DFT results

When Zr2Ti2Se3S5 (space group Cm) is calculated with rVV10, the atomic volume is 22.6 Å³ per atom.
We ran PET-OMAD-S (machine-learned potential) on Cd3Sn2Se4Te (space group R3m) and found that its polycrystalline shear modulus in the Voigt-Reuss-Hill approximation is 22.51 GPa, its VRH Young's modulus is 59.58 GPa, its stiffness matrix element C11 is 84.44 GPa, its stiffness matrix element C12 is 39.08 GPa, its stiffness matrix element C13 is 45.18 GPa and its stiffness matrix element C33 is 77.86 GPa.
We ran TM on Fe5Si (space group Cmmm) and found that its mean density of states in a window of roughly ±0.2 eV centred on E_F is 0.798 states/eV per atom, its spin polarization around the Fermi energy is -16.50 % and its largest local spin magnetic moment μ_spin is 2.454 μB.
We ran rVV10 on Sb3GaSeS3Te2 (space group Cm) and found that its ρ is 5.125 g/cm^3, its ⟨d_NN⟩ is 2.655 Å, its lattice parameter along the a axis is 19.53 Å, its cell parameter along the b axis is 4.084 Å, its lattice constant c is 7.039 Å and its β (conventional cell) is 92.79 °.
When MgLa3Y2 (space group P4/mmm) (+1.5% uniaxial strain along [110]) is calculated with MACE-MPA-0 (machine-learned potential) (remark: without LO-TO splitting), the maximum zone-center phonon frequency (no LO-TO splitting) is 192 cm-1.
When Ba3S2Se (space group P-3m1) is calculated with B3LYP, the computed E_g is 3.43 eV.
When Na2Ga2O2SSe (space group Pm) is calculated with MACE-MPA-0 (machine-learned potential) (remark: without LO-TO splitting), the maximum zone-center phonon frequency (no LO-TO splitting) is 647 cm-1.
When Ba2Zn2SnAs (space group P-6m2) is calculated with GGA-PBEsol, the atomic volume is 28.3 Å³ per atom.
We ran GGA-PBEsol on Pt2NiAl3 (space group R3m) ((11-20) in-plane biaxial strain of +0.5%) and found that its atomic volume is 16.4 Å³ per atom.
When BaB2HfO6 (space group R-3) is calculated with HSE06+BSE, the E_b (lowest direct exciton) is 0.975 eV and the RI at 589 nm (incl. excitons) is 1.890.
When Ga2Se2Te (space group I41md) (-0.5% [001] uniaxial strain) is calculated with GGA-PBEsol, the atomic volume is 28.1 Å³ per atom. Experiment gives unstrained Ga2Se2Te (I41md) a volume of 28.26 Å³/atom (diffraction).
We ran DFT-LDA on Ga4S4TeSe (space group Imm2) and found that its E_form is -0.64 eV/atom.
When MgTiF6 (space group R-3) is calculated with revPBE0+SOC, the atomic volume is 14.6 Å³ per atom.
We ran r²SCAN+D3(BJ) on FrK4Br5 (space group Immm) (remark: without LO-TO splitting) and found that its maximum zone-center phonon frequency (no LO-TO splitting) is 145 cm-1.
When Ge4C (space group R3m) (+1% biaxial strain in the (0001) plane) is calculated with HSE06 hybrid DFT, the computed E_g is 0.00 eV.
We ran r2SCAN meta-GGA on Ti2Co2Cu (space group Immm) (on the lattice of Ti2Co2Al) and found that its ⟨d_NN⟩ is 2.336 Å and its average Cu-site bond length (4 nearest neighbors) is 2.454 Å.